Computed values

Calculations on B5P3As2 in R3m (+2% biaxial strain in the (0001) plane) with r²SCAN yield a volume of 12.9 Å³/atom.
Calculations on orthorhombic tridymite (silicon(IV) oxide) in C2221, orthorhombic with Tersoff (force field) yield a volume of 15.7 Å³/atom. Experiment gives SiO2 (C2221) a volume of 15.08 Å³/atom (diffraction).
With SevenNet-l3i5 (machine-learned potential), we obtain for tetragonal Li2VNbO6 in P4/m, tetragonal a volume of 10.9 Å³/atom.
With RPBE, we obtain for tetragonal SrFeCO2 in P4/mmm, tetragonal (+0.75% [001] uniaxial strain) a volume of 12.5 Å³/atom.
Calculations on tetragonal LaPt2Si2 in I4/mmm, tetragonal with PBEsol yield a volume of 17.9 Å³/atom.
Calculations on B2 HfCo with r²SCAN yield a volume of 15.8 Å³/atom. As measured, HfCo (Pm-3m) has a volume of 15.84 Å³/atom (diffraction).
With PBE+U, we obtain for cubic Ba2GdBiO6 in Fm-3m, cubic a volume of 16.8 Å³/atom.
Calculations on B2 TiAu in Pm-3m with PBE yield a volume of 17.5 Å³/atom. In the lab, it shows a volume of 17.23 Å³/atom (diffraction).
Calculations on tetragonal Co3NiSi8 in I4/mmm, tetragonal ((001) in-plane biaxial strain of +0.75%) with GFN1-xTB (tight binding) yield a volume of 13.9 Å³/atom.
With GFN1-xTB (tight binding), we obtain for alpha-gallia in R-3c, rhombohedral a volume of 10.4 Å³/atom. Measurements on Ga2O3 (C2/m) find a volume of 10.44 Å³/atom (273 K, diffraction).
Calculations on rhombohedral Mg2TiSiO6 in R3, rhombohedral ((10-10) in-plane biaxial strain of +1.6%) with PBE yield a volume of 10.0 Å³/atom.
Calculations on hexagonal Ru3Ni in P-6m2, hexagonal ((0001) in-plane biaxial strain of +3%) with PBE yield a volume of 13.8 Å³/atom.
With SevenNet-l3i5 (machine-learned potential), we obtain for tetragonal Sc3P2 in P4/m, tetragonal ((001) in-plane biaxial strain of -1.5%) a volume of 18.8 Å³/atom.
Calculations on tetragonal ordered AlAs0.5Sb0.5 in P4/mmm, tetragonal (at 4 GPa) with LDA yield a volume of 19.4 Å³/atom.
With BLYP, we obtain for orthorhombic ordered In0.5Ga0.5As0.5Sb0.5 in Pmm2, orthorhombic (-2.25% [010] uniaxial strain) a volume of 31.6 Å³/atom.
With PBEsol, we obtain for NaTlSb2Se4 in C2/m a volume of 26.5 Å³/atom.
Calculations on orthorhombic TaMo3Se8 in Imm2, orthorhombic ((010) in-plane biaxial strain of +0.5%) with GFN1-xTB (tight binding) yield a volume of 19.7 Å³/atom.
Calculations on CdCl2-type CdBr2 in R-3m with rev-vdW-DF2 yield a volume of 29.7 Å³/atom.
With PET-MAD-S 1.6 (machine-learned potential), we obtain for trigonal Al3PAsSb in P3m1, trigonal (at 8 GPa) a volume of 21.8 Å³/atom.
With PET-OMat-S (machine-learned potential), we obtain for monoclinic Sc2In3GaN6 in Cm, monoclinic a volume of 12.1 Å³/atom.
Calculations on PbSnS2 in R-3m with PBEsol yield a volume of 24.6 Å³/atom.
With PBEsol, we obtain for tetragonal TaTiRu2 in P4/mmm, tetragonal a volume of 14.9 Å³/atom.
Calculations on fluorite-type lutetium dihydride in Fm-3m, cubic with MS2 yield a volume of 10.3 Å³/atom. Experiment gives it a volume of 10.62 Å³/atom (diffraction).
With PBEsol, we obtain for tetragonal LaBiSc2O6 in P4/mmm, tetragonal a volume of 13.1 Å³/atom.